Calculated properties

- LaFeIrSi2 (I-4m2): HSE bulk modulus B_0 138 GPa
- Sc3Hf2ZrP6 (C2/m): HSE enthalpy of formation -1.60 eV/atom
- Ag2ZrHf (P4mm, no. 99): vdW-DF3-opt2 mean atomic volume 19.4 Å³/atom
- MgYLu2O (P4/mmm): HSE calculated band gap 0.00 eV
- BaGeTeO6 (P-6c2, no. 188): r²SCAN a-axis lattice constant 5.109 Å, lattice parameter c 11.67 Å, D_calc 5.459 g/cm3, nearest-neighbor distance averaged over all atoms 1.998 Å
- hexagonal cadmium(II) sulfide, +3% (0001) biaxial strain: PBEsol+D3 mean atomic volume 24.8 Å³/atom [expt.: unstrained CdS (P63mc): volume = 25.12 Å³/atom (diffraction)]
- Al2PSb (Cm): PET-OMAD-S (machine-learned potential) mean atomic volume 24.3 Å³/atom
- YLaO2H2 (P-4m2, no. 115), m/n superlattice, m = 2, n = 2: HSE12 mean atomic volume 13.5 Å³/atom
- MgZr2Al (P4/mmm): r²SCAN elastic stiffness coefficient c13 48.28 GPa, elastic stiffness coefficient c33 137.2 GPa, elastic stiffness coefficient c44 66.23 GPa, ν_H 0.280, polycrystalline longitudinal sound velocity 5.417 km s⁻¹, transverse elastic wave velocity in the polycrystal 2.994 km s⁻¹
- In2Si2S3O3 (P1): HSE (remark: without LO-TO splitting) highest optical phonon frequency at Γ 886 cm-1
- ScTiInAl (I4/mmm), on the lattice of ZrScInAl: GGA-PBEsol calculated band gap 0.00 eV
- TiSTe (P-6m2, no. 187): r2SCAN+D3(BJ) a-axis lattice constant 3.494 Å, lattice parameter c 12.98 Å, D_calc 5.021 g/cm3, nearest-neighbor distance averaged over all atoms 2.615 Å, smallest first-neighbour distance of sulfur 2.488 Å, distance from S to its farthest first-shell neighbor 2.488 Å